DFT results

Within HSE06, PbS₃Si (#161) is found to have a calculated lowest direct bandgap of 2.105 eV.
Within PBEsol, O₄SiSn (#65) (+3% equibiaxial strain in (001)) is found to have a calculated lowest direct bandgap of 1.637 eV.
Within PBE, Al₂LaO₆Y (#123) is found to have a calculated lowest direct bandgap of 3.521 eV.
Within PBEsol, MgSe₂Zn (#8) is found to have a calculated lowest direct bandgap of 1.895 eV.
A free-standing 2D crystal of HfPtS₂Se₂ was studied in LDA, where its calculated lowest direct bandgap equals 0.904 eV.
Al₂AuCuO₄ (#187) (pressure: 9 GPa) was studied in r2SCAN, where its calculated lowest direct bandgap equals 2.217 eV.
Within HSE06@PBE, monoclinic strontium zinc tungstate (-1% equibiaxial strain in (001)) is found to have a calculated lowest direct bandgap of 5.066 eV.
Experiment gives InAs0.50Sb0.50 (alloy, zinc blende, F-43m) a band gap of 0.11 eV (film, 5 K, magneto-infrared transmission). Within HSE06, AsIn₂Sb (#115) is found to have a calculated lowest direct bandgap of 0.226 eV.
Hf3TiO8 (P-4m2) was studied in vdW-DF-cx, where its calculated lowest direct bandgap equals 2.454 eV.
Ge₂Sc₂Se₅ (#164) was studied in rVV10, where its calculated lowest direct bandgap equals 0.837 eV.
Within HSE06@PBE, Cd4S3Se (P3m1) is found to have a calculated lowest direct bandgap of 1.641 eV.
Within HSE06@PBE, CaSe2 (I4/mmm) (+1% uniaxial strain along [001]) is found to have a calculated lowest direct bandgap of 1.106 eV.